Simulation summary

1. tetragonal ZrO2: SevenNet-0+D3(BJ) (machine-learned potential) E_f -3.41 eV/atom [experiment: ZrO2 (monoclinic, P21/c): formation enthalpy -1101 kJ/mol]
2. AuLi2AsTe4 (space group P-42m), -0.8% biaxial strain in the (110) plane: GGA-PBEsol unit cell dimension a 6.177 angstrom, c 6.178 angstrom, mass density 5.609 g/cc, mean nearest-neighbor separation 2.659 angstrom, minimum first-shell distance around Au 2.678 angstrom, maximum distance from Au to its first-shell neighbors 2.687 angstrom
3. SrCaFeBiO6 (space group F-43m): GGA-PBE density of states within about 0.2 eV of the Fermi energy 0.315 states/eV per atom, spin polarisation near the Fermi level -80.86 %, highest spin moment of any atom 2.434 Bohr magnetons
4. coloradoite (HgTe), -0.8% uniaxial strain along [110]: GGA-PBE mean atomic volume 36.8 Å³/atom [experiment: unstrained HgTe (F-43m): volume 33.50 Å³/atom (diffraction)]
5. mullite-type Bi2Al4O9: GGA-PBEsol harmonic mean of the directional hole effective masses 1.904 m0
6. ordered Sc0.5In0.5N (space group P4/mmm): PW91 E_f -0.76 eV/atom
7. Ru2Ni (space group P4/nmm), +1% biaxial strain in the (100) plane: r²SCAN mean atomic volume 12.8 Å³/atom
8. Y2Zr2O5Se2 (space group I4/mmm), at 4 GPa: PET-OMAD-S (machine-learned potential) mean atomic volume 16.5 Å³/atom
9. Si8Ge7C (space group F-43m): GGA-PBEsol E_f 0.15 eV/atom
10. HfSnSi2O8 (space group I-4m2), +2% biaxial strain in the (110) plane: GGA-PBE strain energy per atom 8.040 meV per atom, average in-plane stress (tensile positive) 5.845 GPa
11. ZrSi3O8 (space group P-4m2), +1.5% biaxial strain in the (001) plane: rigid-ion Morse (force field) strain energy per atom 2.477 meV per atom, average in-plane stress (tensile positive) 1.283 GPa
12. delta-MoN (space group P6_3mc): SevenNet-l3i5 (machine-learned potential) mean atomic volume 10.3 Å³/atom [experiment: volume 10.01 Å³/atom (diffraction)]
13. RuNbO4 (space group Cmmm): GGA-PBE (remark: doubtful: it includes the strain energy of another functional's geometry) E_f -1.74 eV/atom
14. ordered GeS0.5Te0.5 (space group Cm), -2.25% biaxial strain in the (100) plane: LDA strain energy per atom 8.160 meV per atom, average in-plane stress (tensile positive) -2.604 GPa
15. Mg2CdZnO4 (space group Pm): MACE-MPA-0 (machine-learned potential) (remark: without LO-TO splitting) top zone-centre optical mode 542 cm^-1
16. Mg2AsCl (space group R3m), -1.5% biaxial strain in the (0001) plane: HSE06 computed band gap 0.61 eV
17. Mg5ZnO6 (space group C2/m), +1% biaxial strain in the (001) plane: PET-MAD-S 1.6 (machine-learned potential) mean atomic volume 9.5 Å³/atom
18. PdCuSn2 (space group Pnnm): GGA-PBEsol E_f -0.32 eV/atom
19. RuNiSi4 (space group R-3m): revPBE computed band gap 0.00 eV
20. AlCu (space group R-3m): PET-OMAD-S (machine-learned potential) mean atomic volume 13.3 Å³/atom [experiment: AlCu (C2/m): volume 14.03 Å³/atom (diffraction)]
21. ordered Ga0.75Al0.25N (space group Cm), Cm order with 33% unlike pairs: PBE0@PBE computed band gap 3.95 eV [experiment: Ga0.75Al0.25N (alloy, P63mc): band gap 3.95 eV (film, 106 nm, 300 K, spectroscopic ellipsometry)]
22. monoclinic NaOH, +2% biaxial strain in the (001) plane: GGA-PBEsol unit cell dimension a 3.475 angstrom, length of lattice vector b 3.438 angstrom, c 5.618 angstrom, mass density 2.077 g/cc, mean nearest-neighbor separation 1.413 angstrom, minimum first-shell distance around H 0.978 angstrom [experiment: unstrained NaOH (Cmcm): density 2.03 g/cm³]
23. LaSiGeTaO8 (space group I-4m2), -1.5% biaxial strain in the (100) plane: PET-OMAD-S (machine-learned potential) mean atomic volume 12.0 Å³/atom
24. Ti2Si (space group Fd-3m): GGA-PBEsol E_f -0.11 eV/atom
25. GeBi2Se2Te2 (space group Imm2): PET-OMAD-S (machine-learned potential) lowest q = 0 optical phonon frequency ν_opt (minus sign if imaginary) -96.73 cm^-1
26. MnCoNi (space group P3m1), +3% biaxial strain in the (0001) plane, other dimensions held: WC density of states within about 0.2 eV of the Fermi energy 1.509 states/eV per atom, Fermi velocity averaged over the Fermi surface 2.559 10⁵ m/s, spin polarisation near the Fermi level 3.28 %, highest spin moment of any atom 0.943 Bohr magnetons
27. HF (space group Cmc21): HSE06@PBE computed band gap 10.27 eV
28. Li2AgSn (space group F-43m), at 5 GPa: RPBE density of states within about 0.2 eV of the Fermi energy 0.235 states/eV per atom, Fermi velocity averaged over the Fermi surface 11.01 10⁵ m/s
29. SrSb2Fe2O7 (space group R32): PBE+U mean atomic volume 18.0 Å³/atom
30. YSi2TaO8 (space group I-4m2), +1.5% shear strain between [001] and [110]: GGA-PBEsol (remark: without LO-TO splitting) top zone-centre optical mode 1049 cm^-1
31. rock-salt ZrN (space group Fm-3m): revTPSS C44 115.6 GPa, Poisson's ratio νH in the Hill approximation 0.253, polycrystalline longitudinal sound velocity 8.015 km s⁻¹, isotropic aggregate VS 4.612 km s⁻¹, Debye temperature ΘD from the average sound velocity 665.4 K [experiment: C44 138 GPa (rock salt), Poisson's ratio 0.26, Debye temperature 515 K (B1, calorimetric, computed per mole of metal atoms only, low-temperature specific heat)]
32. Ti2Ta2Ru5Al (space group Amm2): MACE-MPA-0 (machine-learned potential) E_f -0.63 eV/atom